EuCuSF (P4/nmm): calculated and measured properties

Lattice constant c
- lab: 8.643 Å
- lab: 8.642 Å (diffraction)
- calculated, PBEsol: 8.467 Å

Volume
- lab: 16.85 Å³/atom (diffraction)
- calculated, PET-OMat-S (machine-learned potential): 16.61 Å³/atom
- calculated, r2SCAN: 16.33 Å³/atom
- calculated, PBEsol: 15.56 Å³/atom
- calculated, HSE06: 16.89 Å³/atom
- calculated, HSE12s: 17 Å³/atom
- calculated, SevenNet-l3i5 (machine-learned potential): 16.63 Å³/atom

Lattice constant a
- lab: 3.949 Å (diffraction)
- calculated, PBEsol: 3.834 Å